DFT results

We ran PBEsol on β-Si3N4 (under +1.12% shear between [0001] and [11-20]) (remark: without LO-TO splitting) and found that its highest phonon wavenumber at q = 0 (without LO–TO splitting) is 1040 cm-1. As measured, unstrained Si3N4 (P63/m) has a highest zone-centre phonon of 1047 cm⁻¹ (Raman).